ordered LiMg1.5Hg1.5 in #193 | r2SCAN+rVV10 | density 7.33 g/cm³ | formation energy with respect to competing phases 23 meV per atom | cohesive energy 1.64 eV per atom | DOS(E_F) 0.38 per eV per atom
C2ILa2 in #15 | phonons alone in r2SCAN, at 300 K | electronic mean free path ℓ at T = 300 K 5.5 nm
Y5In2As in Ama2 | r2SCAN | ΔE_f -0.78 eV per atom
CsCl-type TlYb | r2SCAN | density 11.43 g/cm³ | formation energy with respect to competing phases -117 meV per atom | cohesive energy 2.59 eV per atom | DOS(E_F) 0.71 per eV per atom
ordered Na0.25Li0.75I in #29 | r2SCAN+rVV10 | maximum longitudinal piezoelectric constant e_33 0.32 C m⁻² | d_33,max 39.8 pC/N | g_33,max 658.0 mV m/N | maximum shear piezoelectric coefficient 49.2 pC/N | hydrostatic piezoelectric charge coefficient 4.3 pC/N | maximum electromechanical coupling coefficient k_t² 10.6 %
C2Cs2MgO6 in #166 | HSE06 | calculated VBM–CBM gap 5.45 eV
Ho2ZnTiO6 in P21/m | r2SCAN | density 7.96 g/cm³ | formation energy with respect to competing phases 32 meV per atom
BaHI in P4/nmm | r2SCAN+rVV10 | average volume per atom 28.5 Å^3/atom [expt.: volume = 30.56 Å³/atom (diffraction)]
CuGaPd2 in #63 | r2SCAN | average volume per atom 13.7 Å^3/atom
Hg3I2Te2 in #199 | r2SCAN+rVV10 | calculated minimum direct energy gap 1.92 eV [expt.: Hg3I2Te2 (monoclinic, C2/c): band gap = 2.1 eV]
GeScZn2 in #123 | r2SCAN | density 6.32 g/cm³ | formation energy with respect to competing phases 37 meV per atom | cohesive energy 3.15 eV per atom | DOS(E_F) 0.26 per eV per atom
TiSiS in P4/nmm | linear response in PBEsol | dimensionless e-ph coupling constant 0.14